Calculated properties

We ran hybrid DFT (HSE06) on rhombohedral PbNb2O6 in R3m and found that its calculated lowest direct bandgap is 4.04 eV and its calculated band gap with SOC is 3.97 eV.
When Gd3SbO3 in C2/m, No. 12 is calculated with DFT (r2SCAN), the density is 7.89 g/cm³, the energy above the lowest-energy combination of other phases is 13 meV/atom and the cohesion energy is 6.34 eV/atom.
We ran HSE06 with spin-orbit coupling where it matters, at 300 K on Ag2ZnGeTeS3 in Cm, No. 8 and found that its HSE06 density-of-states hole mass m_dh is 2.85 m0.
We ran DFT (r2SCAN) on the (011) surface of HfZrC in Imma and found that its E_surf is 2.39 J m⁻².
We ran hybrid DFT (HSE06) on GaAlTe2 in P-6m2 and found that its calculated lowest direct bandgap is 2.11 eV, its calculated band gap with SOC is 1.60 eV, its density is 4.34 g/cm³ and its energy above the lowest-energy combination of other phases is 15 meV/atom.
We ran DFT (r2SCAN) on barium gallium selenide (Ba5Ga4Se10) in C2, No. 5 and found that its modulus of rigidity is 12 GPa and its Young's modulus (Y) is 32 GPa.
When Tb(SeO3)Cl in Pnma is calculated with r2SCAN+rVV10, the formation energy is -2.28 eV/atom.
We ran DFT (r2SCAN) on the Sc-Ir compound Sc5Ir3 in P63/mcm, No. 193 and found that its K_0 is 115 GPa.
When RbK2ScV2O8 in P-3m1 is calculated with r2SCAN+rVV10, the mean atomic volume is 15.2 Å^3/atom.
When strontium vanadium oxide (Sr4V4O11) in Pm, No. 6 is calculated with DFT (r2SCAN), the modulus of rigidity is 84 GPa and the Young's modulus (Y) is 211 GPa.
When a neutral vacant O site in LiCu5B12O24 in I-4, No. 82 (oxygen chemical potential at its upper limit) is calculated with DFT (r2SCAN), the formation enthalpy is 0.88 eV.
We ran DFT (r2SCAN) on the Sc-Ga compound ScGa2 in Imma, No. 74 and found that its mean energy for a set of vacant lattice sites is 1.22 eV.
When yttrium aluminum chromium oxide (Y7Al24CrO48) in C2, No. 5 is calculated with HSEsol, the calculated band-gap energy is 4.78 eV.
We ran DFT (r2SCAN) on vanadium nickel boride (VNiB) in Cmcm, No. 63 and found that its formation energy is -0.58 eV/atom.
We ran r2SCAN+U+rVV10 on the (10-14) face of copper magnesium iron oxide (Cu3MgFe2O8) in R-3m, No. 166 and found that its E_surf is 1.65 J m⁻².
We ran DFT (r2SCAN) on vanadium boride (V3B2) in P4/mbm, No. 127 and found that its equilibrium crystal shape (ECS) elongation is 1, its flatness of the Wulff construction is 1.064, its surface area fraction of the dominant form on the equilibrium crystal shape is 38 %, its ⟨γ⟩_Wulff is 3.73 J m⁻², its formation energy of a 5 nm nanoparticle is -0.512 eV/atom and its Wulff shape sphericity Ψ is 0.96.
We ran band alignment in G0W0 (on r2SCAN's bands) on the (100) face of Er2MgSe4 spinel (remark: 4f levels left out) and found that its ionization energy (G0W0) is 6.72 eV, its electron affinity from one-shot GW is 3.66 eV, its CBM energy above the H⁺/H₂ redox level at pH 7 (G₀W₀) is 0.36 eV, its hole driving force for water oxidation (G0W0, pH 7) is 1.46 eV and its limiting overpotential available for splitting neutral water at the most stable facet from one-shot GW is 0.36 eV.
When ScRuAl in Cmcm is calculated with DFT (r2SCAN), the density is 5.77 g/cm³, the energy above the lowest-energy combination of other phases is 51 meV/atom, the cohesion energy is 5.28 eV/atom and the DOS at the Fermi level is 0.70 per eV per atom.
When interstitial C in β-SnS in Cmcm is calculated with r2SCAN+rVV10, against HSE06's band edges, the donor transition level below the conduction band minimum is 0.53 eV, the acceptor level position above E_v is 0.19 eV and the depth of the defect's deepest level from the nearer band edge is 0.19 eV.
We ran DFT (r2SCAN) on tantalum tungsten silicide (TaW2Si6) in C222, No. 21 and found that its mean energy for a set of vacant lattice sites is 1.22 eV.
We ran DFT (r2SCAN) on copper titanium vanadium oxide (CuTi4V7O28) in P1, No. 1 and found that its density is 2.81 g/cm³, its energy above the lowest-energy combination of other phases is 99 meV/atom and its cohesion energy is 5.85 eV/atom.
We ran hybrid DFT (HSE06) on matlockite-type SrClF in P4/nmm and found that its mean atomic volume is 20.0 Å^3/atom. When it is measured, the volume is 19.74 Å³/atom (diffraction).
We ran DFT (r2SCAN) on LaIrSi in P213 (face: (1 0 0)) and found that its minimum surface energy among terminations of the (100) plane is 1.15 J m⁻².
When hafnium titanium aluminum nitride (HfTi2AlN) in Cmcm, No. 63 is calculated with DFT (r2SCAN), the density is 7.10 g/cm³, the energy above the lowest-energy combination of other phases is -1 meV/atom, the cohesion energy is 5.90 eV/atom and the DOS at the Fermi level is 0.45 per eV per atom.